formula; symmetry; system; experiment; theory; remark; result
Ba3 Na1 O6 Ru1; R-3c; Y_Ba defect, 1 in 12; -; r²SCAN; not the ground state; "a 10.08 angstrom; c-axis lattice parameter 11.80 angstrom; mean dopant-site bond length (CN = 8) 2.564 angstrom; lattice volume change on a per-atom basis -2.158 %"
Al4 Ga1 In1 Y2; P4/mmm; -; -; r²SCAN; -; "a 4.322 angstrom; c-axis lattice parameter 4.286 angstrom; theoretical density 4.876 g cm⁻³; mean distance to the closest neighbouring atom 2.957 angstrom; Ga–neighbour distance averaged over the 12 closest atoms 2.992 angstrom; In–neighbour distance averaged over the 12 closest atoms 3.105 angstrom"
geikielite (MgTiO3); R-3; -; a = 5.057, c = 13.903 Å (diffraction); r²SCAN; -; "a 5.054 angstrom; c-axis lattice parameter 13.88 angstrom"
Al1 In1 P2; P-4m2; Pb_In defect, 12.5% Pb; -; r²SCAN; -; "a 4.025 angstrom; c-axis lattice parameter 5.733 angstrom; mean dopant-site bond length (CN = 4) 2.695 angstrom; lattice volume change on a per-atom basis 1.323 %"
Ag1 Cu9; P4/mmm; -; -; r²SCAN; -; "a 2.600 angstrom; c-axis lattice parameter 17.83 angstrom; theoretical density 9.360 g cm⁻³; mean distance to the closest neighbouring atom 2.523 angstrom; minimum distance between any two atoms 2.512 angstrom"
Al1 In3 N1 P3; Cm; -; -; r²SCAN; -; "a 6.819 angstrom; unit-cell edge length b 3.939 angstrom; c-axis lattice parameter 13.13 angstrom; theoretical density 4.573 g cm⁻³; mean distance to the closest neighbouring atom 2.344 angstrom; mean nearest-neighbour distance of In 2.333 angstrom"
Cl4 F1 Ti1 Tl2; P4/mmm; -; -; r²SCAN; -; "a 7.487 angstrom; c-axis lattice parameter 3.943 angstrom"
Ag1 Au1 Ni2 Sn4; C2/m; -; -; r²SCAN; -; "a 12.89 angstrom; unit-cell edge length b 4.108 angstrom; c-axis lattice parameter 7.106 angstrom; theoretical density 9.483 g cm⁻³; mean distance to the closest neighbouring atom 2.632 angstrom; angle between the a and c axes of the conventional cell 123.4 degrees"
Ca1 Ni4 Si6; I-42m; Sb_Si defect (8-fold site), 1 in 18; -; r²SCAN; -; "a 6.137 angstrom; c-axis lattice parameter 8.408 angstrom; mean dopant-site bond length (CN = 8) 2.689 angstrom; lattice volume change on a per-atom basis 2.597 %"
ScHf4N5; C2/m; P substituting for N (site 1 of 3), 1 in 15; -; r²SCAN; -; "a 5.596 angstrom; unit-cell edge length b 3.230 angstrom; c-axis lattice parameter 13.35 angstrom; mean dopant-site bond length (CN = 6) 2.445 angstrom; lattice volume change on a per-atom basis 3.590 %"
MgZn3S2Te2; P3m1; Al substituting for Mg (next to 3 S and 1 Te), 1 in 6; -; r²SCAN; -; "a 4.129 angstrom; c-axis lattice parameter 26.94 angstrom; lattice volume change on a per-atom basis -0.039 %"
Pd4Ge; Cmmm; -; -; r²SCAN; -; "a 4.021 angstrom; unit-cell edge length b 9.996 angstrom; c-axis lattice parameter 3.930 angstrom; theoretical density 10.48 g cm⁻³; mean distance to the closest neighbouring atom 2.478 angstrom; minimum distance between any two atoms 2.468 angstrom"
MAX-phase Ti2GaN; -; -; a = 3 Å; PBEsol; -; "a 2.976 angstrom; c-axis lattice parameter 13.21 angstrom"
Bi3 Lu1 O6; R-3; -; -; PBEsol; -; "a 10.12 angstrom; c-axis lattice parameter 11.07 angstrom"
PtCoO2 delafossite; -; Ni_Co defect, 14.3% Ni; -; r²SCAN; -; "a 2.825 angstrom; c-axis lattice parameter 17.88 angstrom; mean dopant-site bond length (CN = 6) 1.959 angstrom; lattice volume change on a per-atom basis 0.663 %"
Mn4FeNi5; C2/m; -; -; PBEsol; -; "a 11.90 angstrom; unit-cell edge length b 4.084 angstrom; c-axis lattice parameter 4.950 angstrom; theoretical density 8.109 g cm⁻³; mean distance to the closest neighbouring atom 2.459 angstrom; angle between the a and c axes of the conventional cell 104.3 degrees"
C5 Mo1 W4; P-6m2; O_C defect (site 1 of 3), 5% O; -; r²SCAN; -; "a 2.912 angstrom; c-axis lattice parameter 14.17 angstrom; mean dopant-site bond length (CN = 6) 2.232 angstrom; lattice volume change on a per-atom basis 0.050 %"
A15 Nb3Al; Pm-3n; Co substituting for Nb, 1 in 24; -; r²SCAN; -; "a 5.156 angstrom; mean dopant-site bond length (CN = 14) 2.969 angstrom; lattice volume change on a per-atom basis -1.530 %"
In3 N8 Sc4 Y1; Cm; -; -; r²SCAN; -; "a 10.30 angstrom; unit-cell edge length b 4.630 angstrom; c-axis lattice parameter 9.205 angstrom"
Ba3 F3 N1; P21/m; As_N defect, 1 in 4; -; HSE06; -; "a 7.742 angstrom; unit-cell edge length b 4.164 angstrom; c-axis lattice parameter 10.73 angstrom; mean dopant-site bond length (CN = 6) 3.072 angstrom; lattice volume change on a per-atom basis 5.894 %"
YbNiSb; F-43m; Co substituting for Ni, 1 in 8; -; PBEsol; -; "a 6.260 angstrom; mean dopant-site bond length (CN = 8) 2.705 angstrom; lattice volume change on a per-atom basis -0.050 %"
cubic antiperovskite Sr3NBi; -; S_N defect, 1 in 7; -; r²SCAN; -; "a 5.283 angstrom; mean dopant-site bond length (CN = 6) 2.855 angstrom; lattice volume change on a per-atom basis 3.447 %"
Al1 Mg14 Zr1; Amm2; Pb_Mg defect (site 5 of 7), 1 in 28; -; r²SCAN; -; "a 10.19 angstrom; unit-cell edge length b 6.209 angstrom; c-axis lattice parameter 11.16 angstrom; mean dopant-site bond length (CN = 12) 3.192 angstrom; lattice volume change on a per-atom basis 0.565 %"
Al1 Cu2 Eu1; C2/m; -; -; PBEsol; -; "a 7.322 angstrom; unit-cell edge length b 4.228 angstrom; c-axis lattice parameter 5.475 angstrom; theoretical density 6.698 g cm⁻³; mean distance to the closest neighbouring atom 2.573 angstrom; Eu–neighbour distance averaged over the 14 closest atoms 3.254 angstrom"